Computed values

Formula & Space group & Functional & Result & measured \\
\hline
ordered Hg$_{0.5}$Cd$_{0.5}$O & #12 & DFT (r2SCAN) & V/N 16.1 Å^3/atom & volume 15.04 Å³/atom (diffraction) \\
Fe2 Pd3 Pt3 & #47 & DFT (r2SCAN) & density 14.51 g/cm³; formation energy ΔE$_{cp}$ relative to the most competing phases 5 meV/atom; crystal binding energy relative to isolated atoms 5.07 eV atom⁻¹; D(E$_{F}$) 0.63 per eV per atom & - \\